Simulation summary

compound; space group; system; method; remark; result; measured
Cs₄O₄Pb; P2₁/c; (101) facet, outermost layer 2 O, subsurface O; r2SCAN+rVV10; -; shift of the outer O atoms toward the vacuum, relative to the slab midplane -0.61 Å; -
TaW₃; Cmcm; (110) facet, outermost layer TaW, subsurface 2 W; r2SCAN meta-GGA; -; mean in-plane tensile surface stress 3.6 N/m; -
Be₂MgS₃; Cc; substitutional aluminum impurity at the magnesium site, growth conditions giving the lowest defect formation energy; r2SCAN with HSE06 band edges; further charges may be stable; "E_form at the VBM (q = +1) -2.63 eV; E_form at the VBM (q = -1) 5.31 eV"; -
SrGeO3; P21/c; (012) surface, ending in O over 3 O; r2SCAN meta-GGA; -; surface energy 0.51 J m-2; -
rock-salt NaBr; Fm-3m; (210) surface, ending in half a plane of NaBr over NaBr, from the bulk band edges; r2SCAN+rVV10; -; electron affinity χ 1.64 eV; NaBr (Fm-3m): electron affinity 0.4 eV (experimental parameter quoted from the review by Poole et al.)
CuMgP; Pnma; phosphorus self-interstitial, growth conditions giving the lowest defect formation energy; r2SCAN with HSE06 band edges; -; midgap formation energy 3.07 eV; -
BaF₄Pd; I4/mcm; (100) facet, outermost layer 2 F, subsurface BaPd; r2SCAN meta-GGA; -; mean in-plane tensile surface stress 0.1 N/m; -
InGaN2; I-42d; -; r2SCAN meta-GGA; -; mean atomic volume 13.3 A^3/atom; -